DFT results

Q: What does PBEsol+D3(BJ) give for ZnHgCdTe3 in Pmm2, orthorhombic (remark: doubtful: the gap is so narrow that the bands may be crossed or inverted)?
A: The calculated smallest direct gap is 0.119 eV.

Q: What does DSH give for Na3Sr3AsSb2 in P-62m (at 1.5 GPa)?
A: The calculated smallest direct gap is 2.034 eV.

Task: estimate the mBJ result for Rb3TeF in Pm-3m, cubic ((001)-plane biaxial strain: +3%).
Answer: calculated smallest direct gap 3.688 eV

Task: estimate the DFT-PBEsol result for Ga2BAs3 in I-4m2, tetragonal ((001) biaxial strain, ε∥ = +3%, ε⊥ = 0).
Answer: calculated smallest direct gap 0.360 eV

Task: estimate the HSE06+D3(BJ) result for MoW2S3Se3 in Cm, monoclinic.
Answer: calculated smallest direct gap 2.083 eV and hole mass (harmonic mean over directions) 0.705 m_e

Q: What does DFT-r2SCAN give for SnSi3 in P-4m2, tetragonal (at a pressure of 1 GPa)?
A: The calculated smallest direct gap is 0.674 eV.

Q: What does DFT (LDA) give for GaBNAs in P-6m2, hexagonal (remark: doubtful: the gap is so narrow that the bands may be crossed or inverted)?
A: The calculated smallest direct gap is 0.287 eV.

Q: What does AM05 give for Nb2O5 in Fdd2?
A: The calculated smallest direct gap is 3.995 eV.
Measurements on Nb2O5 (orthorhombic T-phase, Pbam) find a band gap of 3.42 eV (powder, UV-vis spectroscopy).